First-principles data

| Crystal | Symmetry | Case | experiment | Method | Result |
|---|---|---|---|---|---|
| CdO | P63/mmc | - | CdO (rocksalt, Fm-3m): smallest direct gap = 2.3 eV (optical band gap) | r2SCAN+rVV10 | calculated smallest direct band-gap energy Eg,dir 0.40 eV |
| Sc2Fe2C3 | C2/m | - | - | r2SCAN meta-GGA | D_calc 4.91 g cm⁻³; ΔE vs. competing phases 84 meV/atom; cohesive energy of the solid 6.04 eV/atom; DOS at the Fermi level 0.24 per eV per atom |
| Al(OH)3 | C2/m | non-spin-polarized | Al(OH)3 (phase not stated): formation enthalpy = -1277 kJ/mol (298 K) | r2SCAN+U+rVV10 | formation energy -1.93 eV/atom |
| Rb2KIrO6 | I4/m | - | - | r2SCAN meta-GGA | net magnetic moment μ 0.00 μB/atom |
| SrAg2Ge2 | I4/mmm | - | - | r2SCAN meta-GGA | D_calc 6.93 g cm⁻³; ΔE vs. competing phases -3 meV/atom; cohesive energy of the solid 3.42 eV/atom; DOS at the Fermi level 0.29 per eV per atom |
| Li2SiSe3 | Cmc21 | - | - | r2SCAN+rVV10 | mean atomic volume 22.7 Å³/atom |
| Mg2Ni3O5 | C2/m | - | - | r2SCAN meta-GGA | D_calc 5.55 g cm⁻³; cohesive energy of the solid 5.05 eV/atom |
| Au2As2O7 | Imm2 | - | - | HSE06 hybrid DFT | calculated VBM–CBM gap 2.22 eV |
| ZnF2 | I-42d | - | ZnF2 (P42/mnm): volume = 11.56 Å³/atom (293 K, diffraction) | GGA-PBE | mean atomic volume 24.6 Å³/atom |
| Li2Fe4O7 | P21 | - | - | HSE06 hybrid DFT | calculated smallest direct band-gap energy Eg,dir 3.49 eV; D_calc 3.58 g cm⁻³ |
| ScCuSn | P63mc | (10-12) surface | - | r2SCAN meta-GGA | surface formation energy 1.34 J m⁻² |
| Li2Fe3Ni9BP6 | P-6 | - | - | r2SCAN meta-GGA | mean atomic volume 11.4 Å³/atom |
| Na2UF6 | P-1 | - | - | r2SCAN+U | calculated smallest direct band-gap energy Eg,dir 1.91 eV |
| VW2MoB6 | Amm2 | - | - | r2SCAN meta-GGA | net magnetic moment μ 0.00 μB/atom |
| PdBr2 | Pnnm | - | - | r2SCAN+rVV10 | net magnetic moment μ 0.00 μB/atom |
| Ag2WTe4 | I-42m | - | - | r2SCAN+rVV10 | formation energy 0.03 eV/atom |
| Ti2Ni2Sn | P42/mnm | - | - | r2SCAN meta-GGA | shear modulus 79.6 GPa; elastic modulus 204 GPa |
| EuMn2Ge2 | I4/mmm | - | - | r2SCAN meta-GGA | incompressibility 67 GPa |
| LiFeAs2O7 | C2 | - | - | r2SCAN+U | D_calc 4.19 g cm⁻³; ΔE vs. competing phases -16 meV/atom |
| ZnGeAs2 | P-4m2 | - | ZnGeAs2 (chalcopyrite, I-42d): band gap = 1.15 eV (300 K) | HSE06 hybrid DFT | calculated smallest direct band-gap energy Eg,dir 0.14 eV |
| TlCuZrSe3 | Cmcm | - | - | HSE06 hybrid DFT | net magnetic moment μ 0.00 μB/atom |
| Tl2TeCl4 | I4/mmm | - | - | r2SCAN meta-GGA | formation energy -0.92 eV/atom |
| tetragonal spinel Mn3O4 | - | u: 4.6, double counting: following, kelvin: 600 | - | PBEsol+DMFT at 600 K with U = 4.6 eV | proportion of states on the magnetic ions at the poorer edge of the DMFT band gap, defined as 0 if the gap is absent or set by a broad band 60 % |
| chalcopyrite LiAlTe2 | - | - | - | r2SCAN meta-GGA | formation energy -0.86 eV/atom |